Simulation summary

compound & symmetry & system & theory & volume [Å³ per atom] & expt. \\
\hline
zirconium mononitride & P6_3/mmc, #194 & - & LDA & 12 & ZrN (Fm-3m): volume = 11.99 Å³/atom (diffraction) \\
InLi7O4 & C2/m, #12 & - & MACE-MPA-0 (machine-learned potential) & 13 & - \\
hexagonal cadmium telluride & - & - & Stillinger-Weber (force field) & 34 & CdTe (F-43m): volume = 34.01 Å³/atom (diffraction) \\
rock-salt lead(II) selenide & - & under uniaxial strain of +1.6% in the [110] direction & LDA & 27 & unstrained PbSe (Fm-3m): volume = 28.71 Å³/atom (diffraction) \\
Bi5As3 & R3m, #160 & - & PBE & 32 & - \\
B6NP3Sb2 & P3m1 & - & r2SCAN & 13 & - \\
HfZrSe4 & P2_1/c, #14 & - & PBEsol & 24 & - \\
GaAl3As4 & Amm2, #38 & under uniaxial strain of +1.5% in the [100] direction & r²SCAN+D3(BJ)-ATM & 23 & - \\
silver plumbite & C2/c, #15 & - & r2SCAN & 18 & volume = 17.30 Å³/atom (diffraction) \\
sodium thioantimonate & I-43m, #217 & - & MACE-MPA-0 (machine-learned potential) & 24 & Na3SbS4 (P-421c): volume = 23.39 Å³/atom (diffraction) \\
HgZnSiSe2S2 & P-4, #81 & ε_biax = -3% in the (110) plane & PBEsol & 22 & - \\
K4HgAs2 & R-3m, #166 & - & PET-MAD-S 1.6 (machine-learned potential) & 38 & volume = 37.93 Å³/atom (diffraction) \\